TASK run on thortveitite-type In2Si2O7, under uniaxial strain of -2.4% in the [010] direction, other dimensions fixed finished: calculated band gap E_g = 5.09 eV
DFT-HSE06 run on PdCoO2 delafossite, (0001) plane strained biaxially by -1.2% finished: volume = 10.0 Å³/atom
DFT-PBEsol run on SrVF6 (R-3m), +2% biaxial (11-20) strain at constant perpendicular cell length finished: calculated band gap E_g = 0.00 eV
SCAN+rVV10 run on AgAlTe2 (Pmn2_1) finished: volume = 30.2 Å³/atom [observed: AgAlTe2 (I-42d): volume 29.31 Å³/atom (diffraction)]
GW (G0W0@r²SCAN) run on Rb2CsKAg4S4 (C2/m), -1% biaxial strain in the (100) plane finished: calculated band gap E_g = 1.26 eV
AM05 run on Hf6Nb2CrIn3 (Cmmm) finished: density of states within about 0.4 eV of the Fermi energy = 0.878 states/eV per atom
DFT-PBEsol run on GaSb2BP4 (Pm) finished: Debye temperature from elastic constants = 288.7 K
DFT-HSE06 run on ZnIr2Sn2 (P-3m1) finished: lowest q = 0 optical phonon frequency ν_opt (minus sign if imaginary) = 73.83 1/cm
DFT-r2SCAN run on GaAlNP (Pmn21) (remark: doubtful: the gap is so narrow that the bands may be crossed or inverted) finished: calculated direct band gap = 0.051 eV
DFT-PBEsol run on SrAs2O6 (P-31m) finished: volume = 12.5 Å³/atom
DFT-HSE06 run on TiMoWAl (P4mm) finished: density of states within about 0.2 eV of the Fermi energy = 0.353 states/eV per atom, Fermi velocity averaged over the Fermi surface = 3.922 10⁵ m/s
PET-MAD-S 1.6 (machine-learned potential) run on ZrNb2W3 (P4/mmm), constrained to the MoNb2W3 lattice finished: lowest q = 0 optical phonon frequency ν_opt (minus sign if imaginary) = 72.01 1/cm